DFT results

When a Cl atom occupying a S lattice site in ScS (R-3m) (biaxial ε∥ = +3% on (111), doping level 1/16) is calculated with DFT (LDA), the density of states within about 0.4 eV of the Fermi level is 0.576 states/eV per atom.
When a neutral Se-on-S antisite in HfSSe (P3m1) (supercell of 27 atoms) is calculated with PBE+D3(BJ), the mean outward shift of the defect site's first shell of neighbours is 0.024 Å and the largest shift of a host atom is 0.024 Å.
When a 2D slab of MoSSe (Pm) (2-layer-thick film) is calculated with DFT (LDA) (remark: doubtful), the ionization energy is 5.31 eV.
When Sn substituting for Ge (site 3 of 4) in Ge2Si (P-1) (1 in 16) is calculated with HSE06@PBE, the theoretical widest gap near the Fermi level is 0.741 eV and the theoretical gap between filled and empty levels is 0.741 eV.
When a N atom occupying a S lattice site (next to 3 Nb) in NbWS2Se2 (P3m1) (1 in every 8 substituted) is calculated with vdW-DF-C09 (remark: doubtful: it includes the strain energy of another functional's geometry), the substitution energy is 0.88 eV.
When a neutral Sb-on-Te antisite (site 3 of 6) in Bi3SbTe6 (P1) (30-atom host supercell, chemical potentials taken from the elemental phases) is calculated with PET-OMat-S (machine-learned potential) (remark: doubtful: it includes the strain energy of another functional's geometry), the defect formation energy is 0.67 eV.
When a 2D slab of MgCdCl4 (C2/m) (1 ML) is calculated with DFT (LDA), the ionization energy is 8.23 eV.
We ran SevenNet-l3i5 (machine-learned potential) on LuScSi2O7 (C2) and found that its volume is 12.2 Å³/atom.
We ran DFT-r2SCAN on In2GaN2As (010) (Imm2) (3.7-Å-thick slab) and found that its work function is 3.63 eV.
When a S atom occupying a N lattice site (next to 2 Al) in In2Al2N3P (Cm) (1 in every 12 substituted) is calculated with DFT-PBEsol, the theoretical gap between filled and empty levels is 0.000 eV.
We ran WC on a film, in (10-10) orientation, of Ti (approximately 13 Å thick) and found that its density of states within about 0.2 eV of the Fermi level is 1.246 states/eV per atom.
We ran DFT-PBE on hcp Os (0001) (13.0-Å-thick slab) and found that its density of states within about 0.2 eV of the Fermi level is 0.710 states/eV per atom.
We ran DFT (LDA) on a neutral missing S atom (next to 3 W) in NbWS4 (P-6m2) (supercell of 24 atoms) and found that its density of states within about 0.4 eV of the Fermi level is 0.421 states/eV per atom.
When Sr substituting for Ba in ThCr2Si2-type BaPd2As2 (I4/mmm) (1 in 5) is calculated with DFT-PBE, the substitution energy is -0.02 eV.
We ran MACE-MPA-0 (machine-learned potential) on an As atom occupying a Se lattice site (next to 3 Sn) in a sheet of TiSn2Se6 (1 in every 18 substituted) and found that its substitution energy is 1.35 eV.
When PdGa5 (I4/mcm) is calculated with DFT-PBEsol, the lattice constant a is 6.399 Å and the lattice constant c is 9.944 Å. In experiments on it, a = 6.435, c = 9.987 Å (powder XRD).
When a sheet of SnZnS2 (R3m) (4 layers) is calculated with DFT (LDA) (remark: doubtful), the ionization energy is 4.83 eV.
We ran PET-MAD-S 1.6 (machine-learned potential) on YScInN3 (I4mm) and found that its elastic constant C44 is 121.6 GPa, its Poisson's ratio (Hill average) is 0.238, its longitudinal speed of sound in a polycrystal is 7.235 km/s, its transverse speed of sound in a polycrystal is 4.241 km/s and its elastic Debye temperature is 595.9 K.
We ran DFT-PBE on a P atom occupying a N lattice site in w-BN (1 in every 24 substituted) (remark: doubtful: it includes the strain energy of another functional's geometry) and found that its substitution energy is 6.37 eV.
We ran DFT-PBE on a Cd atom occupying a Na lattice site in NaCu3TiSe4 (P-43m) (1 in every 4 substituted) and found that its substitution energy is 2.29 eV.
We ran PBE+D3 on a 2D slab of InAlS3 (Cm) (1 ML) (remark: doubtful: it includes the strain energy of another functional's geometry) and found that its energy of formation is -0.83 eV/atom.
When a neutral missing Si atom (next to 1 Si and 3 Sn) in Si2GeSn (P3m1) (supercell of 36 atoms) is calculated with DFT-PBEsol, the mean outward shift of the defect site's first shell of neighbours is -0.393 Å and the largest shift of a host atom is 0.443 Å.
We ran PET-MAD-S 1.6 (machine-learned potential) on a neutral Al vacancy in IrRhAl2 (P4/mmm) (32-atom cell, from the pure elements) and found that its defect formation energy is 2.55 eV.
We ran DFT-PBEsol on Sn3SiGe5C9 (P31m) and found that its volume is 13.1 Å³/atom.